First-principles data

FIK in I4/mmm | DFT-r2SCAN | mean atomic volume 27.8 A^3/atom
Hf5Ir in C2/m | OFR2 | mean atomic volume 20.0 A^3/atom
ordered In0.5Ga0.5P0.5As0.5 in Pmn21 | DFT-PBEsol | mean atomic volume 24.0 A^3/atom
SrZnO2 in R-3m, +2% biaxial strain in the (10-10) plane | DFT-PBEsol | mean atomic volume 18.9 A^3/atom; vs lab value: unstrained SrZnO2 (Pnma): volume = 13.90 Å³/atom (diffraction)
MoPd4Ag in Pmmm, +1.2% biaxial strain in the (010) plane | optPBE-vdW | mean atomic volume 15.9 A^3/atom
H5MnSc in C2/c | HISS (remark: doubtful) | mean atomic volume 7.2 A^3/atom
Mo3Ni2O8 in P63mc, uniaxially strained by +1% along [0001] | DFT-PBEsol (remark: doubtful: a label or description may not fit the structure that was computed) | mean atomic volume 11.0 A^3/atom
Cd2MgY2Zn2 in P-1 | PET-OMat-S (machine-learned potential) | mean atomic volume 22.5 A^3/atom
cubic GeMg2, +2% (111) biaxial strain | SCAN | mean atomic volume 22.2 A^3/atom
O3PbZr in P21/m, uniaxially strained by +2.4% along [010] | PET-OMAD-S (machine-learned potential) | mean atomic volume 13.8 A^3/atom; vs lab value: unstrained O3PbZr (Pbam): volume = 14.25 Å³/atom (300 K, diffraction)
CsO4Rb2Re in I-4 | PBEsol+U | mean atomic volume 21.6 A^3/atom
Cs6F2O8STe in F-43m | DFT-r2SCAN | mean atomic volume 24.8 A^3/atom
C5H13N3O3 in P-1, +1% (001) biaxial strain | r2SCAN+D3(BJ) | mean atomic volume 8.8 A^3/atom; vs lab value: unstrained C5H13N3O3 (P-1): volume = 9.02 Å³/atom (120 K, diffraction)
Se4TaZr in P-3m1 | r2SCAN+D3(BJ) | mean atomic volume 23.7 A^3/atom
Ca2Sn in Pnma | DFT-r2SCAN | mean atomic volume 32.0 A^3/atom
Pd2Zn3 in P-3m1, +3% biaxial strain in the (0001) plane | DFT-r2SCAN | mean atomic volume 16.6 A^3/atom